First-principles data

crystal; space group; system; theory; remark; result; observed
ScAgSe2; P-421m; -; DFT-PBEsol; without LO-TO splitting; highest zone-center phonon frequency 222 cm-1; -
Ba2ZrTiO6; Fm-3m; +1.5% [111] uniaxial strain; DFT-PBEsol; without LO-TO splitting; highest zone-center phonon frequency 769 cm-1; -
Ga6ScAlO12; R-3; -; BEEF-vdW; -; computed band gap 2.62 eV; -
Ta3InB; Pm-3m; -; DFT (r2SCAN); -; "density of states within about 0.2 eV of the Fermi level 1.008 states/eV per atom; Drude plasma energy (mean over directions) 3.611 eV; resistivity times mean free path, ρλ (mean over directions) 10.71 10⁻¹⁶ Ω m²"; -
CaSnO2S; P4mm; -; DD-RSH-CAM; -; computed smallest direct gap 2.418 eV; -
Li2ClBr; P-4m2; at 0.5 GPa; DFT-PBEsol; -; volume 21.8 Å³/atom; -
Ag2HgSnS3Se; Cm; +1% [010] uniaxial strain; PET-MAD-S 1.6 (machine-learned potential); without LO-TO splitting; highest zone-center phonon frequency 318 cm-1; -
Pb4Bi2O; I4/mmm; -; BLYP; -; density of states within about 0.2 eV of the Fermi level 0.260 states/eV per atom; -
AgZnVS2O2; C2; -; PET-OMAD-S (machine-learned potential); -; bulk modulus 29 GPa; -
cadmium selenide; R3m; -3% [1-100] uniaxial strain; hybrid DFT (HSE06); -; mean transverse strain 1.045 %; -
Pb2Zn2STe3; Pm; -; DFT (LDA); without LO-TO splitting; highest zone-center phonon frequency 279 cm-1; -
PbHg4S3Se2; C2/m; -; PET-MAD-S 1.6 (machine-learned potential); without LO-TO splitting; highest zone-center phonon frequency 223 cm-1; -
KIrS2; R3m; -; DFT-PBEsol; -; bulk modulus 77 GPa; -
Y2In2Se; R-3m; -; PET-OMat-S (machine-learned potential); without LO-TO splitting; highest zone-center phonon frequency 191 cm-1; -
VMoN; P4/nmm; -; DFT-PBEsol; -; "density of states within about 0.2 eV of the Fermi level 0.555 states/eV per atom; Drude plasma energy (mean over directions) 3.954 eV; Drude plasma energy (in the basal plane) 4.103 eV; Drude plasma energy (along c) 3.638 eV; resistivity times mean free path, ρλ (mean over directions) 11.50 10⁻¹⁶ Ω m²; resistivity times mean free path, ρλ (in the basal plane) 10.98 10⁻¹⁶ Ω m²"; -
CsSnTeS2; P1; -; DFT-PBEsol; doubtful; static dielectric constant 10.8; -
Cu4SnSb; P4/mmm; -; DFT (r2SCAN); -; formation energy 0.16 eV/atom; -
CsIF2; P63/mmc; -; hybrid DFT (HSE06); -; formation energy -1.96 eV/atom; -
Ge3Si; Pmma; +3% biaxial strain in the (010) plane; DFT (r2SCAN); -; "energy relative to the unstrained cell 21.72 meV/atom; mean in-plane stress, positive in tension 4.843 GPa"; -
K2Tl2Se3S; Fmm2; -; DFT-PBEsol; doubtful; "mean electronic relative permittivity 7.411; long-wavelength refractive index (mean over directions) 2.722"; -
Nb4SiGeC2; P-6m2; -; hybrid DFT (HSE06); -; computed band gap 0.00 eV; -
La3TaO7; C2221; -; hybrid DFT (HSE06); -; computed smallest direct gap 5.427 eV; La3TaO7 (orthorhombic weberite, Cmcm): band gap = 4.6 eV
Pt5Tl; Cmmm; -; DFT-PBEsol; -; computed band gap 0.00 eV; -
WN; Pm-3m; +2% biaxial strain in the (001) plane; LAK; -; volume 12.2 Å³/atom; unstrained WN (P-6m2): volume = 10.23 Å³/atom (diffraction)